First-principles data

## cubic La3YAl4O12 (Im-3m, no. 229), at a pressure of 6 GPa
HSE06@PBE results
calculated minimum direct energy gap: 5.219 eV

## Ga4Al2P3N3 (Pm)
GGA-PBEsol results
ΔHf: -0.45 eV/atom

## rhombohedral Na2Li2OSe (R3m, no. 160)
SevenNet-0 (machine-learned potential) results
volume: 17.2 Å3/atom

## hexagonal SrGa2P2 (P6_3/mmc, no. 194)
GGA-PBE results
lowest zone-centre optic mode frequency (negative when imaginary): 49.98 1/cm

## hexagonal MoReS4 (P-6m2, no. 187), at a pressure of 0.5 GPa
PBE+D3(BJ) results
lattice parameter a: 3.130 Å
lattice parameter c: 11.87 Å
crystal density: 6.764 g/cm^3
average nearest-neighbor distance: 2.397 Å
minimum first-shell coordination distance d_min of Mo: 2.397 Å
distance from molybdenum to the furthest atom in its first coordination sphere: 2.397 Å

## monoclinic ordered MoS0.75SeTe0.25 (Pm, no. 6)
DFT-LDA results
remark: doubtful
CBM effective mass: 0.77 m_e

## MoS3, sheet
HSE06@PBE results
calculated minimum direct energy gap: 1.674 eV

## trigonal TaNbWC3 (P3m1, no. 156), [0001] axis strained uniaxially by -2.25%
GGA-PBEsol results
density of states N(E) averaged over approximately EF ± 0.2 eV: 0.373 states/eV per atom
ΔE vs. the undeformed cell: 7.304 meV/atom
uniaxial stress σ (positive in tension): -9.719 GPa

## monoclinic CuF2 (P21/c)
PBE+D3 results
remark: not the ground state
net magnetization: 0.33 μ_B/atom

## PAsO4 (Pnma)
PBE+D3(BJ) results
lattice parameter a: 8.375 Å
b: 5.061 Å
lattice parameter c: 7.292 Å
crystal density: 3.651 g/cm^3
average nearest-neighbor distance: 1.594 Å
minimum first-shell coordination distance d_min of As: 1.835 Å
experimental value: a = 8.431, b = 5.023, c = 7.204 Å (diffraction, on the paper's own axes)

## tetragonal ordered Sn0.1Si0.4Ge0.5 (I-4, no. 82)
PET-MAD-S 1.6 (machine-learned potential) results
bulk elastic modulus: 72 GPa

## hexagonal Zn2In2O5 (P6_3/mmc, no. 194)
GGA-PBEsol results
ΔHf: -1.51 eV/atom

## trigonal In3Ga2AlAs6 (P3m1, no. 156)
GFN1-xTB (tight binding) results
volume: 24.9 Å3/atom

## cubic zirconia (Fm-3m, no. 225)
r²SCAN results
calculated band gap: 3.82 eV
experimental value: band gap = 5.8 eV (cubic fluorite, indirect)

## orthorhombic WMo2 (Fmmm, no. 69), [010] axis strained uniaxially by +1%
EAM (force field) results
ΔE vs. the undeformed cell: 1.677 meV/atom
uniaxial stress σ (positive in tension): 3.415 GPa

## anatase-type tin dioxide
HSE results
calculated band gap: 3.22 eV
experimental value: SnO2 (tetragonal, P42/mnm): band gap = 3.6 eV

## hexagonal MoReS3Se (P-6m2, no. 187), under biaxial strain of +2% in the (0001) plane
GGA-PBE results
density of states N(E) averaged over approximately EF ± 0.4 eV: 0.471 states/eV per atom

## monoclinic SnWO5 (Pm, no. 6)
HSE06@PBE results
calculated minimum direct energy gap: 2.673 eV

## orthorhombic Ba2LaCu2TlO7 (Pmm2, no. 25), [001] axis strained uniaxially by +0.5%
r²SCAN results
ΔE vs. the undeformed cell: 0.153 meV/atom
uniaxial stress σ (positive in tension): 0.631 GPa

## hexagonal TiCoSi (P-62m, no. 189), under biaxial strain of -3.6% in the (11-20) plane
GGA-PBE results
strain perpendicular to the (11-20) plane: 3.247 %

## orthorhombic AuCuZn2Si2 (F222, no. 22)
GGA-PBEsol results
ΔHf: 0.08 eV/atom

## FeSe (Cmme), +1.2% biaxial strain in the (001) plane
LAK results
maximum local spin moment: 2.907 μB

## HfTiZr2Se8 (I-42m)
GGA-PBEsol results
calculated band gap: 0.25 eV

## CdS (P63/mmc), +3% biaxial strain in the (11-20) plane, other dimensions held
HSE06@PBE results
calculated minimum direct energy gap: 1.000 eV
experimental value: unstrained CdS (P63mc): band gap = 2.42 eV (bulk)